First-principles data

PBE run on Sn2Ge2SeS2Te [P1] (remark: doubtful: it includes the strain energy of another functional's geometry) finished: energy of formation = -0.2 eV per atom
PBE+D3(BJ) run on Cd₂Hg₂STe₃ [Pm, no. 6], +2.4% biaxial strain in the (100) plane finished: volume = 33 Å³ per atom
PBE run on FeIrMn2 [Fm-3m], +0.5% uniaxial strain along [001] finished: density of states within about 0.2 eV of the Fermi level = 0.876 states/eV per atom, mean Fermi velocity = 3.209 10⁵ m/s, spin polarisation near the Fermi level = 81.32 %, largest spin moment on one atom = 2.663 μB, energy relative to the unstrained cell = 0.073 meV/atom, uniaxial stress, positive in tension = 0.472 GPa
PBEsol run on cubic Rb3Bi [Fm-3m], on the lattice of Cs3Bi finished: mean distance to the nearest neighbour = 3.981 Å, mean distance from the Rb site to its 8 nearest neighbours = 3.981 Å
MACE-MPA-0 (machine-learned potential) run on MgLa₂O₄ [I4/mmm, no. 139] finished: volume = 14 Å³ per atom
PET-MAD-S 1.6 (machine-learned potential) run on Ca₃PI₃ [Pm3̄m, no. 221] finished: volume = 34 Å³ per atom [measured: Ca3PI3 (I4132): volume = 33.35 Å³/atom (diffraction)]
r2SCAN run on Hf2SnS3Se3, sheet, +1.5% biaxial strain in its plane finished: mean electron mass = 0.41 electron masses
GW (G₀W₀@LDA) run on Al₃SbAs₂ [P3m1, no. 156], +4.5% shear strain between [11-20] and [1-100] finished: calculated smallest direct gap = 0.742 eV
r2SCAN run on MoSi2-type TaNi₂, at 15 GPa finished: density of states within about 0.2 eV of the Fermi level = 0.384 states/eV per atom, mean Fermi velocity = 4.632 10⁵ m/s
MACE-MPA-0 (machine-learned potential) run on Fe₅ZnO₈ [F4̄3m, no. 216], +0.5% uniaxial strain along [111] (remark: not the ground state) finished: energy relative to the unstrained cell = 0.177 meV/atom, uniaxial stress, positive in tension = 0.987 GPa
PBE run on TiNbGe₂Si₂ [C2, no. 5], +1.6% biaxial strain in the (100) plane finished: calculated band gap = 0.0 eV
PET-MAD-S 1.6 (machine-learned potential) run on Ba₃ZrTi₂O₉ [P4/mmm, no. 123], -0.5% biaxial strain in the (001) plane finished: energy relative to the unstrained cell = 0.722 meV/atom, mean in-plane stress, positive in tension = -1.736 GPa